a Cu$_4$Cd$_2$Zn(11-20) slab in R-3, no. 148 was studied in r2SCAN, where its E$_{surf}$ equals 1.28 J m-2.

Na$_2$HgGeS$_4$ in I-42m, no. 121 was studied in r2SCAN, where its volume per atom equals 25.2 A^3/atom.

Within r2SCAN, Na$_4$YSb$_3$Se$_8$ in R-3m, no. 166 is found to have a volume per atom of 25.8 A^3/atom.

Within r2SCAN, PbThMo$_{10}$Re$_2$Se$_6$S$_{10}$ in P-1, no. 2 is found to have a volume per atom of 19.5 A^3/atom.

RhPTe in P213 (temperature: 600, doping: 21) was studied in a constant relaxation time in r2SCAN with spin-orbit coupling, where its Seebeck coefficient at 600 K and an electron concentration of 10²¹ cm⁻³ in the constant relaxation time approximation equals -185 μV/K and its S (p-type, 10²¹ cm⁻³, 600 K, constant τ) equals 91 μV/K.

In experiments on GdB3O6 (C2/c), the volume is 9.81 Å³/atom (diffraction). Within r2SCAN, GdB$_3$O$_6$ in R-3c, no. 167 is found to have a volume per atom of 12.9 A^3/atom.

Within the Bethe-Salpeter equation (on r2SCAN's bands), HfCsO2F in P4/mmm, No. 123 is found to have a BSE binding energy of the lowest singlet exciton of 0.691 eV, a first bright exciton energy above S$_1$ of 411 meV, an E(first non-dark singlet) − E(S$_1$) of 411 meV, a total oscillator strength density of the lowest-lying bright exciton of 2.91 per nm³, a lowest bright exciton oscillator strength for optimally polarised light of 4.4 per nm³ and a singlet–triplet energy gap ΔE$_{ST}$ of 18.5 meV.

TiTaVO$_6$ in P4$_2$nm, no. 102 was studied in r2SCAN, with HSE06's ε∞, where its max. Gamma-point phonon frequency (incl. LO/TO splitting) equals 844 cm⁻¹.

MoO$_3$ in R3c, no. 161 (carriers: holes) was studied in PBEsol, with the gap widened to HSE06's, where its ion-clamped dielectric constant (E$_g$ increased to the HSE06 value) equals 5.1 and its ε$_{static}$ (E$_g$ widened to the HSE06 value) equals 19.5.

2H-Ge$_{0.5}$Si$_{0.5}$ (temperature: 300) was studied in PBEsol, where its maximum directional κ$_{lat}$ at room temperature from the phonon BTE with PBEsol force constants equals 95.22 W m⁻¹ K⁻¹, its average lattice thermal conductivity of the isotopically pure crystal at room temperature (BTE, PBEsol) equals 115.19 W m⁻¹ K⁻¹, its PBEsol-BTE ratio of four-phonon to total scattering for heat-transporting modes at room temperature equals 16.7 %, its phonon mean free path at 50% cumulative lattice thermal conductivity at room temperature (BTE, PBEsol) equals 780.2 nm, its PBEsol lattice thermal conductivity κ$_a$ at room temperature from the Peierls–Boltzmann equation equals 95.22 W m⁻¹ K⁻¹ and its κ$_L$ along b at room temperature (BTE, PBEsol) equals 95.22 W m⁻¹ K⁻¹.

Within r2SCAN+rVV10, Cd$_2$ZnBeS$_4$ in I-4, no. 82 is found to have a formation enthalpy of -0.93 eV atom⁻¹.

Ge3SiO8 in Cmmm (temperature: 300) was studied in r2SCAN, where its largest eigenvalue of κ$_{lat}$ (r2SCAN, phonon BTE, T = 300 K) equals 47.58 W m⁻¹ K⁻¹, its κ$_L$ (avg., isotopically pure, 300 K, r2SCAN-BTE) equals 41.26 W m⁻¹ K⁻¹, its relative weight of four-phonon processes in the scattering of heat-conducting phonons at room temperature (r2SCAN Boltzmann transport) equals 2.3 %, its mean free path above which phonons carry half of the heat at room temperature (Boltzmann transport, r²SCAN) equals 72.3 nm, its a-axis lattice thermal conductivity at room temperature (r2SCAN, phonon BTE) equals 37.04 W m⁻¹ K⁻¹ and its component of the lattice thermal conductivity tensor along b at room temperature (DFT-r2SCAN, BTE) equals 33.61 W m⁻¹ K⁻¹.